{"compound": "CdMg2S4Zn", "space_group": "P3m1, no. 156", "system": "(0001) plane strained biaxially by +2.4%, remaining dimensions unchanged", "method": "GW (G0W0@r2SCAN)", "calculated bandgap energy [eV]": 3.24}
{"compound": "AsO8Sc2V", "space_group": "Amm2, no. 38", "method": "SevenNet-0 (machine-learned potential)", "atomic volume [Å³/atom]": 13.4}
{"compound": "V5Ge3", "space_group": "P63/mcm", "expt.": "volume 14.23 Å³/atom (diffraction)", "method": "DFT-PBEsol", "atomic volume [Å³/atom]": 13.6}
{"compound": "Sr6LiMgIn4", "space_group": "C2/m", "system": "-1% uniaxial strain along [100]", "method": "DFT-PBEsol", "atomic volume [Å³/atom]": 32.7}
{"compound": "NbO2", "space_group": "Pa-3, no. 205", "expt.": "NbO2 (I41/a): band gap 0.88 eV", "method": "hybrid DFT (HSE06)", "calculated bandgap energy [eV]": 0.00}
{"compound": "Co2FeSn", "space_group": "P4/mmm, no. 123", "system": "under biaxial strain of -1.6% in the (001) plane", "method": "PBEsol+SOC", "DOS within ~0.2 eV of E_F [states/eV per atom]": 0.969, "max. atomic spin moment m_s [Bohr magnetons]": 2.723, "maximum absolute m_orb over all atomic sites [Bohr magnetons]": 0.074}
{"compound": "NbO10Ta3", "space_group": "Cm, no. 8", "method": "GW (G0W0@PBEsol)", "calculated direct band gap [eV]": 3.221}
{"compound": "C2H6S6", "space_group": "P2_1/c, no. 14", "method": "r2SCAN+D3(BJ)-ATM", "atomic volume [Å³/atom]": 16.7}
{"compound": "Nb3S4Se2Te2W", "space_group": "P3m1, no. 156", "method": "rev-vdW-DF2", "heat of formation [eV per atom]": -0.80}
{"compound": "Li5Sc4Zr", "space_group": "P4/mmm, no. 123", "method": "DFT-PBEsol", "remark": "without LO-TO splitting", "top zone-centre optical mode [cm⁻¹]": 383}
{"compound": "Cu3TaS3Te", "space_group": "R3m", "system": "+2% uniaxial strain along [1-100], other dimensions held", "method": "hybrid DFT (HSE06)", "calculated direct band gap [eV]": 3.128, "directionally averaged hole effective mass (harmonic mean) [m_e]": 0.627, "E_strain [meV atom⁻¹]": 1.208, "uniaxial stress (tension positive) [GPa]": 1.229}
{"compound": "B2Ga2Ru3", "space_group": "Cmmm, no. 65", "system": "constrained to the Ru3Al2B2 lattice", "method": "DFT (LDA)", "DOS within ~0.2 eV of E_F [states/eV per atom]": 0.470}